{"compound": "PbZn3S2Se2", "space_group": "Pmm2", "method": "GGA-PBEsol", "remark": "without LO-TO splitting", "ω_max(Γ) [cm⁻¹]": 295}
{"compound": "Mg2KAlTe4", "space_group": "I-42m", "method": "SevenNet-0 (machine-learned potential)", "remark": "doubtful: it relaxed to a cell whose proportions differ from the given one's by over 8%", "lowest zone-centre optic mode frequency (negative when imaginary) [cm⁻¹]": 30.12}
{"compound": "C10H8BCl2N2", "space_group": "P-1", "system": "at 1 GPa", "method": "HSE06+D3", "computed smallest direct gap [eV]": 0.449}
{"compound": "Sn4S6TeSe", "space_group": "Pm", "method": "r2SCAN+rVV10", "average DOS within approximately ±0.4 eV of the Fermi level [states/eV per atom]": 0.257}
{"compound": "Ca2ScAgS4", "space_group": "P2/m", "system": "+2.4% uniaxial strain along [100], other dimensions held", "method": "WC", "computed energy band gap [eV]": 0.5}
{"compound": "RbKMg2BiSb", "space_group": "C2", "method": "SevenNet-0 (machine-learned potential)", "volume per atom [Å^3/atom]": 36}
{"compound": "Pb4CaO5", "space_group": "I4/m", "method": "LDA", "computed energy band gap [eV]": 0.6}
{"compound": "C10H10Br2CdN6O2", "space_group": "P-1", "system": "in the C10H10Cl2CdN6O2 lattice", "method": "HSE06+D3(BJ)", "remark": "doubtful", "hole eff. mass (directional harmonic avg.) [m_e]": 1.523}
{"compound": "Bi2Ge2Se7", "space_group": "C2/m", "method": "MACE-MPA-0 (machine-learned potential)", "formation energy per atom [eV atom⁻¹]": -0.1}
{"compound": "C5H4Br2OS2", "space_group": "C2/c", "system": "at 1 GPa", "method": "HSE06+D3(BJ)", "computed smallest direct gap [eV]": 3.535, "hole eff. mass (directional harmonic avg.) [m_e]": 0.961}
{"compound": "SnGe2C4Si", "space_group": "I-4", "method": "HSE06", "computed energy band gap [eV]": 2.4}
{"compound": "PdPt3Si4", "space_group": "P-1", "system": "-1.5% uniaxial deformation along [100]", "method": "HSE06", "volume per atom [Å^3/atom]": 15}
{"compound": "Ni2Cu3", "space_group": "Immm", "method": "r²SCAN", "net spin moment [Bohr magnetons per atom]": 0.2}
{"compound": "CrVO4", "space_group": "Cmmm", "method": "r²SCAN", "volume per atom [Å^3/atom]": 10, "lab value": "CrVO4 (Cmcm): volume = 11.38 Å³/atom (diffraction)"}
{"compound": "HgZn4S5", "space_group": "I-4", "method": "r²SCAN", "hole eff. mass (directional harmonic avg.) [m_e]": 0.365}
{"compound": "GaAl4N2As3", "space_group": "I-4m2", "method": "HSE06", "computed smallest direct gap [eV]": 1.875, "arithmetic mean of the Voigt and Reuss shear moduli [GPa]": 58.55, "polycrystalline Young's modulus (Hill) [GPa]": 148.9, "elastic modulus C11 [GPa]": 198.2, "elastic modulus C12 [GPa]": 59.61, "elastic modulus C13 [GPa]": 79.74}
{"compound": "Cs2PbF2I4", "space_group": "I4/mmm", "method": "mBJ", "computed smallest direct gap [eV]": 1.250}
{"compound": "RuCuAl4", "space_group": "P4/mmm", "system": "+1.5% biaxial strain in the (001) plane", "method": "GGA-PBEsol", "volume per atom [Å^3/atom]": 16}
{"compound": "CrAu3", "space_group": "I4/mmm", "method": "HSE06", "formation energy per atom [eV atom⁻¹]": -0.1}
{"compound": "D03 Cu3Sn", "system": "at 8 GPa", "method": "r²SCAN", "average DOS within approximately ±0.2 eV of the Fermi level [states/eV per atom]": 0.193, "mean carrier speed at the Fermi energy [10⁵ m/s]": 13.29}
{"compound": "SrAgO2", "space_group": "P4/mmm", "method": "mBEEF", "average DOS within approximately ±0.2 eV of the Fermi level [states/eV per atom]": 0.150, "mean carrier speed at the Fermi energy [10⁵ m/s]": 8.574}
{"compound": "CdHg7S5Se3", "space_group": "P3m1", "method": "HLE16", "electron band mass [m_e]": 0.06}
{"compound": "O3-NaScO2", "space_group": "R-3m", "system": "+6.75% shear strain between [0001] and [1-100]", "method": "PET-OMat-S (machine-learned potential)", "strain energy per atom [meV atom⁻¹]": 8.127, "shear component of the stress tensor [GPa]": 3.407}
{"compound": "BeZn3TeS3", "space_group": "Imm2", "system": "ordered Cm structure with 42% unlike-atom pairs", "method": "LDA+U", "volume per atom [Å^3/atom]": 19}
{"compound": "N", "space_group": "Cmcm", "system": "at 4.5 GPa", "method": "rev-vdW-DF2", "volume per atom [Å^3/atom]": 14}
{"compound": "LiAg2Cl3", "space_group": "Cmcm", "method": "GGA-PBEsol", "remark": "doubtful: it relaxed to a cell whose proportions differ from the given one's by over 8%", "electron band mass [m_e]": 0.32}
{"compound": "Ti6AlGa2N3", "space_group": "C2/m", "system": "ordered C2/m structure with 67% unlike-atom pairs", "method": "HSE12s", "computed energy band gap [eV]": 0.0}
{"compound": "AlB2-type niobium diboride", "method": "optB88-vdW", "volume per atom [Å^3/atom]": 9}
{"compound": "As6WO12", "space_group": "R-3", "method": "PET-OMat-S (machine-learned potential)", "lowest zone-centre optic mode frequency (negative when imaginary) [cm⁻¹]": 50.24}
{"compound": "TlCdCrF6", "space_group": "P312", "method": "rSCAN", "maximum spin magnetic moment on a single atom [μB]": 2.743}
{"compound": "ScGa2BN4", "space_group": "R3m", "method": "mTASK", "electron band mass [m_e]": 0.23}
{"compound": "Hf2Ni2AlAs", "space_group": "I-42d", "method": "GW (G0W0@HSE06)", "computed smallest direct gap [eV]": 1.121}